DFT results

At the HSE06 level, Cs1 K1 Na2 Te2 (C2/m) shows a theoretical widest gap near the Fermi level of 2.814 eV and a theoretical gap between filled and empty levels of 2.814 eV.
According to HSE06, Ga on the Ge site in Ge1 Pd1 S3 (C2/m) (1 in 6) has a theoretical widest gap near the Fermi level of 1.954 eV and a theoretical gap between filled and empty levels of 0.000 eV.
At the HSE06 level, a neutral As-on-In antisite (next to 2 As and 2 Sb) in In5AsSb4 (Cm) (30-atom cell) shows a theoretical widest gap near the Fermi level of 0.552 eV and a theoretical gap between filled and empty levels of 0.552 eV.
At the HSE06+D3(BJ) level, Hf substituting for In in β-InSe (P63/mmc) (1 in 16) shows a theoretical widest gap near the Fermi level of 0.938 eV and a theoretical gap between filled and empty levels of 0.000 eV. In experiments on undoped InSe (P63/mmc), the band gap is 1.34 eV (12 K, photoluminescence).
According to DSH, Se on the N site in C1 N1 (Pnnm) (1 in 32) has a theoretical widest gap near the Fermi level of 3.226 eV, a theoretical gap between filled and empty levels of 3.226 eV, a net spin moment of the cell of 1 μB and a largest spin moment on one atom of 0.427 μB.
At the HSE06 level, C on the N site (next to 3 Ga and 3 In) in Ga1 In2 N6 Sc3 (P-3m1) (1 in 18) shows a theoretical widest gap near the Fermi level of 0.817 eV, a theoretical gap between filled and empty levels of 0.000 eV, a net spin moment of the cell of 1 μB and a largest spin moment on one atom of 0.248 μB.
According to DD-r2SCANH, MgO2 (Pa-3) has a theoretical widest gap near the Fermi level of 8.989 eV and a theoretical gap between filled and empty levels of 8.989 eV. Measurements on MgO2 (Pa-3) find an optical gap of 4.41 eV (nanostructure, UV-Vis absorption).
At the HSE06 level, Ca on the Ba site (site 1 of 2) in Ba2 O3 Zn1 (C2/c) (1 in 8) shows a theoretical widest gap near the Fermi level of 4.365 eV and a theoretical gap between filled and empty levels of 4.365 eV.